Simulation summary

According to SevenNet-l3i5 (machine-learned potential), Y2LuScO6 (space group R3) (R3 order with 100% unlike pairs) has an atomic volume of 13.7 Å³ per atom. At the PBE+U level, Ag2MnTiF8 (space group I-4) shows a largest local magnetic moment (spin contribution) of 4.640 μ_B. According to HSEsol, h-NSc has a computed smallest valence-to-conduction band gap at the same k-point of 2.193 eV. Experimentally, NSc (rock-salt, Fm-3m) has a smallest direct gap of 2.1 eV. According to HSE06@PBE, orthorhombic MoO6W (space group Cmm2) (+1.5% uniaxial strain along [010]) has a computed energy gap of 2.94 eV. At the MACE-MPA-0 (machine-learned potential) level, Mg2H2SiO5 (space group Imm2) shows a modulus of rigidity (Hill average) of 26.66 GPa, a Hill-averaged Young's modulus of 70.84 GPa, a VRH Poisson's ratio of 0.329, an aggregate compressional wave velocity VP of 6.907 km s⁻¹, a S-wave velocity of the polycrystalline material of 3.490 km s⁻¹ and an elastic Debye temperature θD of 508.2 K. According to revPBE, a sheet of BiSb5Te9 (+1% uniaxial strain in its plane, at right angles to a shortest lattice vector) has a valence band maximum below the vacuum level of 5.01 eV. According to GGA-PBE, tetragonal EuGe2Zn2 (space group P4/nmm) (+3% shear strain between [110] and [001]) has a largest local magnetic moment (spin contribution) of 6.557 μ_B, an E_strained − E_unstrained of 1.886 meV/atom and a σ_shear of 1.014 GPa. According to r²SCAN, monoclinic CrMoSb4 (space group P2/m) (-1.5% biaxial strain in the (001) plane) has a magnetic moment per atom of 0.00 μB per atom. At the DFT-LDA level, orthorhombic Co5Fe3 (space group Pmm2) (+1.5% uniaxial strain along [001]) shows a density of electronic states g(E) within roughly 0.2 eV on either side of the Fermi level of 1.052 states/eV per atom, a spin polarization near the Fermi level of -68.43 % and a largest local magnetic moment (spin contribution) of 2.636 μ_B. At the GGA-PBEsol level, monoclinic BiSe (space group P21/c) (remark: doubtful: it includes the strain energy of another functional's geometry) shows a structural energy difference relative to the P-3m1 form of 131.5 meV/atom. At the SevenNet-0+D3(BJ) (machine-learned potential) level, tetragonal NbO8Si2Y (space group I-4) shows an atomic volume of 10.1 Å³ per atom. At the rev-vdW-DF2 level, trigonal Ge2Sb2Se5 (space group P-3m1) shows an atomic volume of 25.1 Å³ per atom. According to GGA-PBEsol, a 2D slab of GeSe2 (+0.8% biaxial strain in its plane) (remark: without LO-TO splitting) has a highest optical phonon frequency at Γ of 281 1/cm. According to DFT-LDA, rock-salt OZn (space group Fm-3m) has a formation energy per atom of -1.61 eV/atom. Experimentally, OZn (hexagonal, P63mc) has a formation enthalpy of -350.5 kJ/mol (298 K). At the LDA+U level, double perovskite Ba2FeMoO6 (+0.75% uniaxial strain along [111]) shows a density of electronic states g(E) within roughly 0.2 eV on either side of the Fermi level of 0.176 states/eV per atom, a spin polarization near the Fermi level of -98.61 % and a largest local magnetic moment (spin contribution) of 3.963 μ_B. Experimentally, unstrained Ba2FeMoO6 (Fm-3m) has an ordered moment of 4.1 μB (for Fe, 10 K, neutron powder diffraction). At the r²SCAN level, a sheet of In3GaSe3S (+1.2% biaxial strain in its plane) (remark: doubtful) shows a valence band maximum below the vacuum level of 6.20 eV. According to r²SCAN, TlSe-type InKS2 has a formation energy per atom of -1.16 eV/atom. According to PBE+D3(BJ), hexagonal MoSe4Ti (space group P-6m2) has a density of electronic states g(E) within roughly 0.2 eV on either side of the Fermi level of 0.227 states/eV per atom. According to r²SCAN, cubic Ca2MgO6Te (space group Fm-3m) (remark: doubtful) has a mh* (harmonic average over directions) of 1.085 m_0. At the GGA-PBEsol level, cubic O3PbTi (space group Pm-3m) shows a mh* (harmonic average over directions) of 0.414 m_0, a modulus of rigidity (Hill average) of 98.80 GPa, a Hill-averaged Young's modulus of 252.6 GPa, a C11 of 318.2 GPa and a C12 of 126.0 GPa. In the lab, it shows a C11 of 234 GPa (cubic paraelectric, 783 K). In the lab, O3PbTi (P4mm) shows a Young's modulus of 81 GPa (298 K). At the MACE-MPA-0 (machine-learned potential) level, half-Heusler NiSbSc (space group F-43m) shows an atomic volume of 19.0 Å³ per atom. At the GGA-PBE level, trigonal CdPb2Se3 (space group P-3m1) (remark: doubtful) shows a me* of 0.23 m_0. According to PBE+D3(BJ), monoclinic AlSe4Ta (space group P2/m) (on the lattice of GaTaSe4) has a computed energy gap of 0.00 eV. According to GFN1-xTB (tight binding), BiTe3 (space group R3m) has an atomic volume of 27.8 Å³ per atom. According to GGA-PBEsol, L12 Al3Sc (space group Pm-3m) has an atomic volume of 16.8 Å³ per atom. At the PBE+U level, monoclinic Bi5KO18V4 (space group Cm) shows a formation energy per atom of -2.06 eV/atom. At the GGA-PBE level, monoclinic Mo2S2Sb (space group P21/m) shows an atomic volume of 19.3 Å³ per atom. When it is measured, the volume is 18.68 Å³/atom (diffraction). According to SevenNet-0 (machine-learned potential), tetragonal Ga2InP3 (space group I-4m2) has a bulk modulus B of 69 GPa. At the GGA-PBEsol level, orthorhombic B2CoFe (space group Pmc21) (-2.4% biaxial strain in the (001) plane) (remark: doubtful) shows an E_strained − E_unstrained of 13.52 meV/atom. According to GGA-PBE, tetragonal Mn2O4Y (space group I41/a) (remark: not the ground state) has a formation energy per atom of -2.32 eV/atom. According to SCAN, orthorhombic CoFe (space group Cmmm) has an atomic volume of 11.2 Å³ per atom. Experiment gives CoFe (Pm-3m) a volume of 11.66 Å³/atom (diffraction). At the r²SCAN level, tetragonal CdO3SnZn (space group P4mm) (remark: doubtful: it includes the strain energy of another functional's geometry) shows a formation energy per atom of -1.10 eV/atom.